formula  symmetry  functional  incompressibility [GPa]  expt.
CuS2  P-421m  r²SCAN+rVV10  36  CuS2 (Pa-3): bulk modulus 99 GPa (powder, synchrotron X-ray diffraction in a diamond anvil cell to 29.6 GPa)
tetragonal PdCuO$_{2}$  P4$_{2}$/mmc  r²SCAN+U  172  -
cubic VScN$_{2}$  Fd$\bar{3}$m  r2SCAN  240  -
MnFeCo2  P4/mmm  r2SCAN  205  -
monoclinic Au$_{3}$PdTi  Cm  r2SCAN  174  -
monoclinic Fe$_{4}$AgF$_{14}$  P2$_{1}$/c  r²SCAN+U  62  -
rhombohedral Pt$_{9}$Pd$_{3}$Fe$_{4}$  R3m  r2SCAN  233  -
Cs2Mg3H8  C2/m  r2SCAN  25  -
rhombohedral Hg$_{4}$NaSbTe$_{3}$  R3  r²SCAN+rVV10  24  -
hexagonal Co$_{2}$CuO$_{3}$  P6$_{3}$mc  r²SCAN+U  152  -
orthorhombic PrH$_{3}$  Pnma  r2SCAN  73  -
A15 Nb$_{3}$Si  -  r2SCAN  185  -
tetragonal Co$_{4}$CaSrP$_{4}$  P4/mmm  r2SCAN  83  -
rhombohedral Ti$_{7}$Rb$_{6}$Te$_{14}$  R3  r2SCAN  30  -
orthorhombic NiCo$_{4}$B  Cmcm  r2SCAN  214  -
cubic Mn$_{5}$Cd$_{3}$O$_{8}$  I$\bar{4}$3m  r²SCAN+U  114  -
monoclinic VOF  P2/m  r²SCAN+U  166  -
TiMnCo4Ge2  Amm2  r2SCAN  190  -
tetragonal ordered CdTe$_{0.5}$S$_{0.5}$  I$\bar{4}$2d  r²SCAN+rVV10  52  -
Co8Sn  R-3  r2SCAN  177  -
tetragonal Mo$_{5}$As$_{4}$  I4/m  r2SCAN  162  -
tetragonal RhRuV$_{2}$As$_{2}$  P$\bar{4}$m2  r2SCAN  182  -
cubic RhSCl  F$\bar{4}$3m  r2SCAN  41  -
tetragonal PtNi$_{2}$CoFe$_{2}$  P4/mmm  r2SCAN  206  -
tetragonal ordered Zr$_{0.5}$Ti$_{2.5}$Sb  P$\bar{4}$m2  PBEsol  126  -
NaFeGa4O8  P2/m  r²SCAN+U  176  -
cubic ZnNiMn$_{2}$  Fm$\bar{3}$m  r2SCAN  124  -
orthorhombic Fe$_{2}$MnLa$_{3}$C$_{6}$  Amm2  r2SCAN  124  -
monoclinic Ba$_{2}$NaB$_{17}$C  Cm  r2SCAN  151  -
triclinic BeB$_{9}$O$_{16}$H$_{3}$  P1  r2SCAN  149  -
hexagonal V$_{2}$CN  P6$_{3}$/mmc  r2SCAN  329  -
rhombohedral TcLiO$_{3}$  R3c  r2SCAN  159  -